Simulation summary

With HSEsol, we obtain for LaCuO3 in R-3c (remark: without LO-TO splitting) a highest-frequency Γ mode without LO–TO splitting of 624 cm-1.
With GGA-PBEsol, we obtain for TaCuGaAl in Pmmm (remark: without LO-TO splitting) a highest-frequency Γ mode without LO–TO splitting of 353 cm-1.
Calculations on Ca2AgSb in Fm-3m with GGA-PBEsol (remark: without LO-TO splitting) yield a highest-frequency Γ mode without LO–TO splitting of 175 cm-1.
Calculations on AuInTe4 in C2/m (biaxially strained by -3% in the (001) plane) with r²SCAN (remark: without LO-TO splitting) yield a highest-frequency Γ mode without LO–TO splitting of 171 cm-1.
Calculations on Ti8Mo2NiPt in I4/mmm (-1.5% biaxial strain in the (100) plane) with GGA-PBEsol (remark: without LO-TO splitting) yield a highest-frequency Γ mode without LO–TO splitting of 302 cm-1.
Calculations on ZnPb2S3 in Immm with MACE-MPA-0 (machine-learned potential) (remark: without LO-TO splitting) yield a highest-frequency Γ mode without LO–TO splitting of 228 cm-1.
With GGA-PBEsol, we obtain for In3Al3N2As4 in P3m1 (remark: without LO-TO splitting) a highest-frequency Γ mode without LO–TO splitting of 679 cm-1.
Calculations on BSi2As in I-42d (biaxially strained by +0.5% in the (100) plane) with MACE-MPA-0 (machine-learned potential) (remark: without LO-TO splitting) yield a highest-frequency Γ mode without LO–TO splitting of 420 cm-1.
Calculations on LiOsF6 in R-3 with HSE (remark: without LO-TO splitting) yield a highest-frequency Γ mode without LO–TO splitting of 712 cm-1.
Calculations on K3BO3 in P63/m with GGA-PBEsol (remark: without LO-TO splitting) yield a highest-frequency Γ mode without LO–TO splitting of 1215 cm-1.
With HSE, we obtain for LaPd2 in Fd-3m (remark: without LO-TO splitting) a highest-frequency Γ mode without LO–TO splitting of 226 cm-1.
Calculations on BaFeRhP2 in I-4m2 with HSE (remark: without LO-TO splitting) yield a highest-frequency Γ mode without LO–TO splitting of 413 cm-1.
Calculations on LiLa2AuO2Te2 in P-4m2 (lattice fixed to that of LiLa2AuO2Se2) with GGA-PBEsol (remark: without LO-TO splitting) yield a highest-frequency Γ mode without LO–TO splitting of 431 cm-1.
With AM05, we obtain for indium nitride (InN) in F-43m (biaxially strained by +0.8% in the (001) plane) (remark: without LO-TO splitting) a highest-frequency Γ mode without LO–TO splitting of 437 cm-1. Measurements on InN (F-43m) find a highest zone-centre phonon of 457 cm⁻¹ (film, Raman scattering).
Calculations on HfZrS2Te2 in Cm (+2% biaxial strain in the (100) plane) with r2SCAN+D3(BJ) (remark: without LO-TO splitting) yield a highest-frequency Γ mode without LO–TO splitting of 298 cm-1.
With HSE, we obtain for RuCuGa in P4/nmm (remark: without LO-TO splitting) a highest-frequency Γ mode without LO–TO splitting of 257 cm-1.
With GGA-PBEsol, we obtain for Ca2AuO2I in R-3m (remark: without LO-TO splitting) a highest-frequency Γ mode without LO–TO splitting of 595 cm-1.
With GGA-PBEsol, we obtain for ordered Ta0.25Nb0.75As0.5P0.5 in Cm (biaxially strained by -1.2% in the (001) plane) (remark: without LO-TO splitting) a highest-frequency Γ mode without LO–TO splitting of 405 cm-1.
With HSE06+D3(BJ), we obtain for TiPtS2Se2 in P-3m1 (under 6 GPa) (remark: without LO-TO splitting) a highest-frequency Γ mode without LO–TO splitting of 382 cm-1.
With PET-MAD-S 1.6 (machine-learned potential), we obtain for Ba2Zn2AsSbF2 in P4mm ([100] axis strained by -1.5%, remaining dimensions unchanged) (remark: without LO-TO splitting) a highest-frequency Γ mode without LO–TO splitting of 261 cm-1.
Calculations on ordered Na0.5Cs0.5SrCl3 in R3 with GGA-PBEsol (remark: without LO-TO splitting) yield a highest-frequency Γ mode without LO–TO splitting of 240 cm-1.
With BLYP, we obtain for SrAg2Se2 in I4/mmm (remark: without LO-TO splitting) a highest-frequency Γ mode without LO–TO splitting of 153 cm-1.
Calculations on TiSi2C3 in P3m1 with r2SCAN+D3(BJ)-ATM (remark: without LO-TO splitting) yield a highest-frequency Γ mode without LO–TO splitting of 900 cm-1.
Calculations on Ti2WNi in Fm-3m (+1.5% uniaxial strain along [001]) with r²SCAN (remark: without LO-TO splitting) yield a highest-frequency Γ mode without LO–TO splitting of 283 cm-1.
Calculations on SrNiF6 in R-3m (under 8 GPa) with PET-OMAD-S (machine-learned potential) (remark: without LO-TO splitting) yield a highest-frequency Γ mode without LO–TO splitting of 653 cm-1.
With CHGNet 0.3.0 (machine-learned potential), we obtain for Ba2MgInZn2Ga4 in C222 (biaxially strained by -0.5% in the (001) plane) (remark: without LO-TO splitting) a highest-frequency Γ mode without LO–TO splitting of 166 cm-1.
Calculations on TaCu5 in Cmmm with GGA-PBEsol (remark: without LO-TO splitting) yield a highest-frequency Γ mode without LO–TO splitting of 228 cm-1.
Calculations on Rb4HCl2Br in P2/m (+0.5% uniaxial strain along [100]) with r²SCAN (remark: without LO-TO splitting) yield a highest-frequency Γ mode without LO–TO splitting of 446 cm-1.
Calculations on Cd3HgSe4 in I-42m with LDA (remark: without LO-TO splitting) yield a highest-frequency Γ mode without LO–TO splitting of 200 cm-1.
Calculations on CaGa2S2Se2 in Cccm with r²SCAN (remark: without LO-TO splitting) yield a highest-frequency Γ mode without LO–TO splitting of 385 cm-1.
With r2SCAN+rVV10, we obtain for MoO2I2 in Cc (lattice fixed to that of MoO2Br2) (remark: without LO-TO splitting) a highest-frequency Γ mode without LO–TO splitting of 877 cm-1.
Calculations on pyrite-type platinum pernitride (biaxially strained by +1.6% in the (001) plane) with r²SCAN (remark: without LO-TO splitting) yield a highest-frequency Γ mode without LO–TO splitting of 879 cm-1. Experimentally, unstrained PtN2 (Pa-3) has a highest zone-centre phonon of 892 cm⁻¹ (Raman).